Calculated properties

Within r²SCAN, ordered ZrSi$_{1.5}$Ge$_{0.5}$C$_2$ (#160) (external pressure of 6 GPa) (remark: without LO-TO splitting) is found to have a highest phonon wavenumber at q = 0 (without LO–TO splitting) of 843 cm⁻¹.
Within PET-OMat-S (machine-learned potential), Sc2S (P4/nmm) (+0.75% biaxial strain in the (100) plane) (remark: without LO-TO splitting) is found to have a highest phonon wavenumber at q = 0 (without LO–TO splitting) of 354 cm⁻¹.
ordered Mg$_{0.5}$Hg$_{0.5}$S (#12) was studied in SG4 (remark: without LO-TO splitting), where its highest phonon wavenumber at q = 0 (without LO–TO splitting) equals 352 cm⁻¹.
Within HSE, YNiHgGe2 (I-4m2) (+1.5% biaxial strain in the (001) plane) (remark: without LO-TO splitting) is found to have a highest phonon wavenumber at q = 0 (without LO–TO splitting) of 280 cm⁻¹.
BaLa2Se3 (P-3m1) was studied in r²SCAN (remark: without LO-TO splitting), where its highest phonon wavenumber at q = 0 (without LO–TO splitting) equals 178 cm⁻¹.
Within r²SCAN, La4Se5S (P-1) (remark: without LO-TO splitting) is found to have a highest phonon wavenumber at q = 0 (without LO–TO splitting) of 229 cm⁻¹.
Within r²SCAN, tantalum diarsenide (#12) (remark: without LO-TO splitting) is found to have a highest phonon wavenumber at q = 0 (without LO–TO splitting) of 275 cm⁻¹. As measured, it has a highest zone-centre phonon of 286.3 cm⁻¹ (monoclinic, single crystal, 10 K, polarized Raman scattering).
monoclinic ruthenium tetraphosphide was studied in DFT-LDA (remark: without LO-TO splitting), where its highest phonon wavenumber at q = 0 (without LO–TO splitting) equals 518 cm⁻¹.
Within r²SCAN, ordered ScGa$_{0.5}$Al$_{1.5}$ (#166) (remark: without LO-TO splitting) is found to have a highest phonon wavenumber at q = 0 (without LO–TO splitting) of 458 cm⁻¹.
Within GGA-PBEsol, CsRbBr2F2 (I4mm) (at 3 GPa) (remark: without LO-TO splitting) is found to have a highest phonon wavenumber at q = 0 (without LO–TO splitting) of 313 cm⁻¹.
Within CHGNet 0.3.0+D3(BJ) (machine-learned potential), Cs$_2$KMoBrF$_5$ (#107) (+3% (001) biaxial strain, out-of-plane dimension fixed) (remark: without LO-TO splitting) is found to have a highest phonon wavenumber at q = 0 (without LO–TO splitting) of 480 cm⁻¹.
Within r²SCAN, Ca$_2$Co$_4$B$_4$ON (#65) (+1.2% uniaxial strain parallel to [100]) (remark: without LO-TO splitting) is found to have a highest phonon wavenumber at q = 0 (without LO–TO splitting) of 1160 cm⁻¹.
Within rev-vdW-DF2, Pd$_2$AuIn$_3$ (#164) (remark: without LO-TO splitting) is found to have a highest phonon wavenumber at q = 0 (without LO–TO splitting) of 142 cm⁻¹.
Within GGA-PBEsol, Sc$_3$Ru$_2$Tl (#123) (cell parameters taken from Sc$_3$Ru$_2$Al) (remark: without LO-TO splitting) is found to have a highest phonon wavenumber at q = 0 (without LO–TO splitting) of 338 cm⁻¹.
Within GGA-PBEsol, LaScIn$_2$O$_6$ (#148) (cell parameters taken from LaAlIn$_2$O$_6$) (remark: without LO-TO splitting) is found to have a highest phonon wavenumber at q = 0 (without LO–TO splitting) of 653 cm⁻¹.
Within HSE12s, MgHfPtZn (#216) (remark: without LO-TO splitting) is found to have a highest phonon wavenumber at q = 0 (without LO–TO splitting) of 270 cm⁻¹.
Fr$_4$BiAsSb$_4$ (#42) was studied in PET-MAD-S 1.6 (machine-learned potential) (remark: without LO-TO splitting), where its highest phonon wavenumber at q = 0 (without LO–TO splitting) equals 228 cm⁻¹.
Within EAM (force field), Ta$_4$W$_2$Mo$_3$ (#164) (remark: without LO-TO splitting) is found to have a highest phonon wavenumber at q = 0 (without LO–TO splitting) of 216 cm⁻¹.
alpha-germanium telluride (shear strain of +2.25% between the [0001] and [1$\bar{1}$00] directions) was studied in PET-OMAD-S (machine-learned potential) (remark: without LO-TO splitting), where its highest phonon wavenumber at q = 0 (without LO–TO splitting) equals 109 cm⁻¹. As measured, unstrained GeTe (R3m) has a highest zone-centre phonon of 123 cm⁻¹ (Raman).
rhombohedral RbK2LaBr6 (R3) (-0.5% equibiaxial strain in (0001)) was studied in r²SCAN (remark: without LO-TO splitting), where its highest phonon wavenumber at q = 0 (without LO–TO splitting) equals 159 cm⁻¹.
Within r²SCAN, Zr$_6$Ti$_4$AgAu (#139) (remark: without LO-TO splitting) is found to have a highest phonon wavenumber at q = 0 (without LO–TO splitting) of 227 cm⁻¹.
WPtAg (#129) (under biaxial strain of -1.2% in the (001) plane) was studied in r²SCAN (remark: without LO-TO splitting), where its highest phonon wavenumber at q = 0 (without LO–TO splitting) equals 219 cm⁻¹.
YAu$_2$Si$_2$ (#139) was studied in DFT-LDA (remark: without LO-TO splitting), where its highest phonon wavenumber at q = 0 (without LO–TO splitting) equals 499 cm⁻¹.
Within PET-OMAD-S (machine-learned potential), tetragonal ZrNbRe2 (P4/mmm) (+1.12% shear, axes [100] and [001]) (remark: without LO-TO splitting) is found to have a highest phonon wavenumber at q = 0 (without LO–TO splitting) of 264 cm⁻¹.
KRbLaYTe4 (P2/m) (-1.6% biaxial strain in the (001) plane) was studied in PET-OMat-S (machine-learned potential) (remark: without LO-TO splitting), where its highest phonon wavenumber at q = 0 (without LO–TO splitting) equals 163 cm⁻¹.
SC16 gallium arsenide (+2% uniaxial strain parallel to [001]) was studied in Tersoff (force field) (remark: without LO-TO splitting), where its highest phonon wavenumber at q = 0 (without LO–TO splitting) equals 387 cm⁻¹. When unstrained GaAs (F-43m) is measured, the highest zone-centre phonon is 268.2 cm⁻¹ (far-infrared ellipsometry).
RuAl2 (Fddd) (-3% biaxial strain in the (001) plane, other dimensions held) was studied in PET-MAD-S 1.6 (machine-learned potential) (remark: without LO-TO splitting), where its highest phonon wavenumber at q = 0 (without LO–TO splitting) equals 497 cm⁻¹.
Cu2InAlS4 (I-42m) was studied in AM05 (remark: without LO-TO splitting), where its highest phonon wavenumber at q = 0 (without LO–TO splitting) equals 444 cm⁻¹.
Within GGA-PBEsol, CdGaAlSSe$_3$ (#1) (under biaxial strain of -1% in the (001) plane) (remark: without LO-TO splitting) is found to have a highest phonon wavenumber at q = 0 (without LO–TO splitting) of 415 cm⁻¹.
Na$_2$ScAsS$_4$ (#10) was studied in MACE-MPA-0 (machine-learned potential) (remark: without LO-TO splitting), where its highest phonon wavenumber at q = 0 (without LO–TO splitting) equals 296 cm⁻¹.
Cs$_2$CaMgP$_2$ (#115) was studied in GGA-PBEsol (remark: without LO-TO splitting), where its highest phonon wavenumber at q = 0 (without LO–TO splitting) equals 294 cm⁻¹.
Ti$_5$Ru (#65) (+3% uniaxial strain parallel to [100]) was studied in HSE (remark: without LO-TO splitting), where its highest phonon wavenumber at q = 0 (without LO–TO splitting) equals 267 cm⁻¹.